Experiment gives CaO (Fm-3m) a formation enthalpy of -152 kcal/mol, or -3.3 eV/atom (NaCl structure). Within r²SCAN, rock-salt CaO is found to have a formation energy of -3.2 eV per atom.

Within r²SCAN, Zr5C4 (R-3m) is found to have a formation energy of -0.9 eV per atom.

monoclinic InSb3Se6 (P21/m) was studied in r2SCAN+rVV10, where its formation energy equals -0.4 eV per atom.

Within r2SCAN+rVV10, monoclinic strontium zirconium telluride SrZr4Te8 (C2/m) is found to have a formation energy of -1.2 eV per atom.

Within HSE06, Sr2PdO3 (C2/c) is found to have a formation energy of -2.1 eV per atom.

monoclinic zinc gallium titanium oxide Zn2Ga2Ti2O9 (C2/m) (non-spin-polarized) was studied in r2SCAN+U, where its formation energy equals -2.4 eV per atom.

hexagonal hafnium manganese germanide HfMnGe (P-62m) was studied in r²SCAN, where its formation energy equals -0.6 eV per atom.

orthorhombic cadmium zinc telluride CdZn2Te3 (Imm2) was studied in HSEsol, where its formation energy equals -0.6 eV per atom.

In the lab, GdPb3 (Pm-3m) shows a formation enthalpy of -180 kJ/mol, or -0.4664 eV/atom (powder, direct calorimetry). cubic intermetallic GdPb3 (Pm-3m) was studied in r2SCAN+rVV10, where its formation energy equals -0.4 eV per atom.

Within r²SCAN, hexagonal intermetallic Rh3Sn (P63/mmc) is found to have a formation energy of -0.3 eV per atom.

Hf15SiO32 (P1) was studied in r²SCAN, where its formation energy equals -3.7 eV per atom.

NaPd2Te3 (R-3m) was studied in r²SCAN, where its formation energy equals -0.5 eV per atom.